First-principles data

We ran GGA-PBEsol on dicobalt carbide (Co2C) (Pnnm, No. 58) (-2.25% biaxial strain in the (001) plane) (remark: without LO-TO splitting) and found that its maximum zone-center phonon frequency (no LO-TO splitting) is 757 cm-1. We ran AM05 on Ga3Co2 (P-3m1, No. 164) and found that its mean atomic volume is 13.2 Å^3/atom. When SrPAs (Cmcm, No. 63) is calculated with GGA-PBEsol (remark: doubtful), the density of states within about 0.2 eV of the Fermi energy is 0.294 states/eV per atom. When Ni4PdCr (F-43m, No. 216) (on the lattice of WPdNi4) is calculated with r²SCAN, the ⟨d_NN⟩ is 2.447 Å and the average of the 16 shortest interatomic distances from the Cr site is 2.750 Å. When Sc3SiC (Pm-3m, No. 221) is calculated with GW (G0W0@PBE), the theoretical band-gap energy is 0.00 eV. When Ba5In (P4/mmm) (+2.4% biaxial strain in the (100) plane) is calculated with r²SCAN, the c-axis lattice parameter is 18.66 Å, the mass density is 3.713 g/cm3, the ⟨d_NN⟩ is 4.003 Å, the shortest Ba–neighbor distance in the first coordination shell is 3.690 Å, the maximum first-shell bond length around barium is 4.866 Å and the strain component in the direction normal to (100) is -0.685 %. When InNaLi2I4 (P2/m, No. 10) is calculated with MVS, the electron effective mass m* is 0.42 mₑ. When RbLi2SbBr6 (R-3) (+1.6% biaxial strain in the (0001) plane, other dimensions held) is calculated with PET-MAD-S 1.6 (machine-learned potential), the wavenumber of the lowest-lying optical phonon at the Brillouin zone centre (negative if imaginary) is 36.46 cm-1. When Zn4Sb2IBr (I-4) is calculated with GGA-PBEsol, the bulk modulus K is 34 GPa. In experiments on unstrained Mg3BN3 (P63/mmc), the volume is 12.46 Å³/atom (diffraction). When Mg3BN3 (P63/mmc) (-1.5% biaxial strain in the (0001) plane) is calculated with r2SCAN+rVV10, the mean atomic volume is 12.0 Å^3/atom. We ran PET-OMAD-S (machine-learned potential) on MgPtSi (F-43m) and found that its aggregate compressional wave velocity V_P is 4.384 km s⁻¹, its polycrystalline shear wave velocity is 1.832 km s⁻¹ and its θ_D from elastic constants is 238.5 K. When SnB2Se4 (I422, No. 97) is calculated with B3LYP, the theoretical minimum direct band gap is 2.985 eV. When In2HgCdF10 (P-1, No. 2) is calculated with GGA-PBEsol, the shear modulus (VRH average) is 13.85 GPa, the Young's modulus E in the Hill approximation is 36.03 GPa, the Poisson's ratio (Voigt–Reuss–Hill average) is 0.301, the aggregate compressional wave velocity V_P is 2.991 km s⁻¹ and the polycrystalline shear wave velocity is 1.596 km s⁻¹. We ran r²SCAN on Al4YSr (F-43m, No. 216) (-0.5% biaxial strain in the (110) plane) (remark: without LO-TO splitting) and found that its maximum zone-center phonon frequency (no LO-TO splitting) is 351 cm-1. We ran HSE on Lu2Mn3NiSn4 (C222) (on the lattice of Lu2Mn3NiGe4) and found that its density of states within about 0.2 eV of the Fermi energy is 0.362 states/eV per atom, its spin polarization near E_F is -42.04 % and its maximum spin magnetic moment on a single atom is 3.976 μ_B. We ran HSE on HfBaAs2O8 (C2/m, No. 12) and found that its formation enthalpy is -2.36 eV/atom. When VSnS3Se (P3m1, No. 156) is calculated with SCAN+rVV10, the theoretical band-gap energy is 0.00 eV. When cubic CsCdCl3 (Pm-3m) (+3% biaxial strain in the (001) plane) is calculated with BLYP, the wavenumber of the lowest-lying optical phonon at the Brillouin zone centre (negative if imaginary) is -26.38 cm-1. We ran vdW-DF on ZrSSe (P3m1, No. 156) (+3% biaxial strain in the (0001) plane) and found that its ΔE vs. the undeformed cell is 18.41 meV atom⁻¹ and its average in-plane stress (tensile positive) is 3.476 GPa. When A15 V3Sn (Pm-3n) (+1% biaxial strain in the (001) plane, other dimensions held) is calculated with r²SCAN (remark: without LO-TO splitting), the maximum zone-center phonon frequency (no LO-TO splitting) is 256 cm-1. When CsCl3 (R-3m, No. 166) is calculated with r²SCAN, the electron effective mass m* is 2.38 mₑ. We ran G0W0+BSE on BaSiN2 (I-42d, No. 122) (+1.6% biaxial strain in the (110) plane) and found that its index of refraction at 589 nm (excitons included) is 2.536. When TaPt (P4/nmm) (-3% biaxial strain in the (100) plane) is calculated with WC, the density of states within about 0.2 eV of the Fermi energy is 0.513 states/eV per atom and the avg. Fermi velocity v_F is 5.209 10⁵ m/s. When RhNiCu2 (Pmm2) is calculated with PET-OMat-S (machine-learned potential) (remark: without LO-TO splitting), the maximum zone-center phonon frequency (no LO-TO splitting) is 248 cm-1.